Simulation summary

According to PBEsol, ordered Ga0.75Al0.25P0.25As0.75 (Pmm2) ((001) plane strained biaxially by +3%) has a lowest optical phonon at the zone centre (negative if imaginary) of 68.70 cm⁻¹.

At the HSE06 level, Rb2TaMnF6 (Fm-3m) shows a lowest optical phonon at the zone centre (negative if imaginary) of 53.72 cm⁻¹.

At the EAM (force field) level, FePt2Ni (P4/mmm) (+1% biaxial strain parallel to (001), zero out-of-plane strain) shows a lowest optical phonon at the zone centre (negative if imaginary) of 100.1 cm⁻¹.

At the PBEsol level, HgP2 (C2/m) shows a lowest optical phonon at the zone centre (negative if imaginary) of -201.5 cm⁻¹.

At the r2SCAN level, Sr2Pd2Ag (Immm) shows a lowest optical phonon at the zone centre (negative if imaginary) of 70.94 cm⁻¹.

According to PBEsol, ordered Cd0.375Hg0.25Zn0.375S (P3m1) (4.5 GPa) has a lowest optical phonon at the zone centre (negative if imaginary) of 11.99 cm⁻¹.

According to PBEsol, O3-type sodium cobalt oxide has a lowest optical phonon at the zone centre (negative if imaginary) of 197.5 cm⁻¹, a mean lattice thermal conductivity at 300 K of 36.08 W/(m K), a lattice thermal conductivity across the c axis at 300 K of 47.58 W/(m K), a lattice thermal conductivity along the c axis at 300 K of 13.08 W/(m K) and a mean lattice thermal conductivity at 300 K with a single isotope of each element of 36.11 W/(m K). Measurements on it find a thermal conductivity of 37 W/(m K) (in the basal plane, 300 K).

According to PET-MAD-S 1.6 (machine-learned potential), SrGa2Bi (P4/mmm) has a lowest optical phonon at the zone centre (negative if imaginary) of -57.26 cm⁻¹.

At the HSE06+D3 level, SrZnAsI (R-3m) (on the lattice of CaZnAsI) shows a lowest optical phonon at the zone centre (negative if imaginary) of 31.04 cm⁻¹.

According to r2SCAN, orthorhombic tungsten monoboride (uniaxial [010] strain of -2.4%) has a lowest optical phonon at the zone centre (negative if imaginary) of 163.2 cm⁻¹.

According to PBEsol, Ti2Cr (Cmcm) has a lowest optical phonon at the zone centre (negative if imaginary) of 113.5 cm⁻¹.

At the r2SCAN level, CdScAsSe (R3m) (lattice fixed to that of CdYAsSe) shows a lowest optical phonon at the zone centre (negative if imaginary) of 48.40 cm⁻¹, a mean electronic relative permittivity of 7.088, a long-wavelength refractive index (mean over directions) of 2.662 and a birefringence (extraordinary less ordinary index) of 0.152.

At the r2SCAN level, CsCl-type LiPd (+3% biaxial strain parallel to (111), zero out-of-plane strain) shows a lowest optical phonon at the zone centre (negative if imaginary) of 333.1 cm⁻¹.

According to r2SCAN, PtCuAgSb (F-43m) has a lowest optical phonon at the zone centre (negative if imaginary) of 77.64 cm⁻¹.

According to PET-MAD-S 1.6 (machine-learned potential), In5GaAsPSb4 (Cm) (+1% uniaxial strain along [100]) has a lowest optical phonon at the zone centre (negative if imaginary) of 37.40 cm⁻¹.

According to SevenNet-l3i5 (machine-learned potential), KRbAuBr3F (Pm) has a lowest optical phonon at the zone centre (negative if imaginary) of 29.00 cm⁻¹.